Simulation summary

In experiments on C6Al2Cl10N2S4 (P-1) at ambient pressure, the volume is 22.63 Å³/atom (293 K, diffraction). HSE06+D3(BJ) predicts that C6Al2Cl10N2S4 in No. 2 (at 1 GPa) has a V/N of 20.3 Å^3/atom.

DFT-r2SCAN predicts that Zr2CrWN4 in C2/m has a V/N of 10.8 Å^3/atom.

PET-OMat-S (machine-learned potential) predicts that Pt3Fe4 in No. 146 has a V/N of 13.8 Å^3/atom.

DFT-r2SCAN predicts that GeSi3C3Sn in P3m1 has a V/N of 14.1 Å^3/atom.

DFT-PBEsol predicts that BaSrHfS4 in No. 11 has a V/N of 27.8 Å^3/atom.

r2SCAN+D3(BJ) gives ZrTi2Se6 in C2/m (+2% biaxial strain in the (001) plane) a V/N of 24.3 Å^3/atom.

DFT-r2SCAN gives NbCo6Ag5 in Cmmm (remark: doubtful) a V/N of 14.5 Å^3/atom.

DFT-PBEsol predicts that Pt2In in No. 194 ((0001) plane strained biaxially by +1%) has a V/N of 16.9 Å^3/atom.

In the lab, LiGaSe2 (Pna21) shows a volume of 22.98 Å³/atom (diffraction). DFT-r2SCAN predicts that chalcopyrite lithium gallium selenide has a V/N of 23.3 Å^3/atom.

DFT-PBEsol predicts that RbIF6 in No. 166 has a V/N of 19.0 Å^3/atom.

r2SCAN+D3(BJ) predicts that HgBrI in No. 36 (at 4 GPa) has a V/N of 29.2 Å^3/atom.

DFT-PBEsol predicts that URhSn5 in No. 123 has a V/N of 22.7 Å^3/atom.

SOGGA11 predicts that Ir2RhSe8 in No. 2 has a V/N of 18.6 Å^3/atom.

DFT-HSE06 gives AuNi2InSn4 in No. 164 ((11-20) plane strained biaxially by +0.5%) a V/N of 20.7 Å^3/atom.

PET-MAD-S 1.6 (machine-learned potential) predicts that NbTiSe4 in Cmmm has a V/N of 23.3 Å^3/atom.

SCAN+rVV10 predicts that WHfSSe2Te in No. 156 has a V/N of 23.1 Å^3/atom.